tetragonal In2GaAlP4 (space group I-4), +2% equibiaxial strain in (100)
functional: PET-MAD-S 1.6 (machine-learned potential)
volume per atom: 23.3 Å3/atom

orthorhombic HfO2 (hafnium dioxide) (space group Pca2_1)
functional: SCAN
volume per atom: 10.9 Å3/atom
measured: HfO2 (P21/c): volume = 11.53 Å³/atom (diffraction)

monoclinic ordered Hf0.5Ti0.5Si2 (space group P2/c)
functional: MACE-MPA-0 (machine-learned potential)
volume per atom: 15.1 Å3/atom

Ru11Rh (space group Amm2), +1.2% biaxial strain in the (010) plane
functional: r2SCAN
volume per atom: 13.7 Å3/atom